[PBE+D3(BJ)] InOCl (space group #59), two-dimensional structure, 2-layer slab: conduction band minimum below the vacuum level = 5.1 eV
[DFT (PBE)] MgZnSe2 (space group P3m1), (11-20) surface, 4.1 Å film: conduction band minimum below the vacuum level = 3.3 eV
[DFT (PBEsol)] ZnO, (10-10) surface, 8.4 Å thin film: conduction band minimum below the vacuum level = 4.9 eV [measured: electron affinity = 4.6 eV ((10-10) face)]
[PBE+D3(BJ)] NbScN2Br2 (space group #25), two-dimensional structure, 1-layer-thick film (remark: doubtful): conduction band minimum below the vacuum level = 6.0 eV